First-principles data

HSE06@PBE run on ZnPbSe2 [R3m, No. 160], 4.5 GPa finished: theoretical Eg (direct) = 1.984 eV
HSE06@PBE run on ordered NaTa0.5Nb0.5O3 [R3, No. 146], under biaxial strain of +3% in the (0001) plane, other dimensions fixed finished: theoretical Eg (direct) = 4.518 eV
HSE06@PBE run on Mo2WS6 [Cm, No. 8], uniaxial ε_[010] = +1.5%, ε⊥ = 0 finished: theoretical Eg (direct) = 1.823 eV
HSE06@PBE run on monoclinic hafnium oxide [P2_1/c, No. 14] finished: theoretical Eg (direct) = 5.977 eV [experiment: smallest direct gap 5.61 eV (monoclinic, powder, 300 K, diffuse reflectance)]
LDA run on Al4In2P3As3 [Cm, No. 8] finished: theoretical Eg (direct) = 1.386 eV
HSEsol run on tin disulfide (SnS2), freestanding sheet finished: theoretical Eg (direct) = 2.916 eV
PBE0 run on ordered BaZr0.5Ti0.5O3 [P4mm, No. 99] finished: theoretical Eg (direct) = 4.698 eV
rev-vdW-DF2 run on ordered W0.5Mo0.5S1.75Se0.25 [Cm, No. 8] finished: theoretical Eg (direct) = 1.414 eV
HSE06 run on TiAsCl [P3m1, No. 156], +1% biaxial strain parallel to (0001) finished: theoretical Eg (direct) = 1.721 eV
HSE06@PBE run on ZnTlY3P4 [P-43m, No. 215] finished: theoretical Eg (direct) = 2.280 eV
PBE0@PBE run on ordered In0.5Ga0.5S [P6_3mc, No. 186], under biaxial strain of +3% in the (0001) plane, other dimensions fixed finished: theoretical Eg (direct) = 1.982 eV
HSE06@PBE run on ordered Mg0.25Cd0.5Zn0.25Se [I-4, No. 82], -1.2% biaxial strain parallel to (001) finished: theoretical Eg (direct) = 1.956 eV
HSE06@PBE run on SnSi5C6 [P3m1, No. 156], -2.4% biaxial strain parallel to (0001) finished: theoretical Eg (direct) = 3.075 eV
HSE03 run on boron nitride (BN) [Fmm2, No. 42] finished: theoretical Eg (direct) = 5.648 eV [experiment: BN (hexagonal layered, P63/mmc): smallest direct gap 6.36 eV (film, 300 K, photocurrent excitation spectroscopy)]
PBE0 run on zinc-blende indium phosphide [F-43m, No. 216] finished: theoretical Eg (direct) = 2.009 eV [experiment: band gap 1.35 eV (cubic (-43m))]
GW (G0W0 from LDA) run on AgCuO [Cmme] (remark: doubtful: the step to a band edge, which was taken from another method's bands, may not hold here) finished: theoretical Eg (direct) = 0.972 eV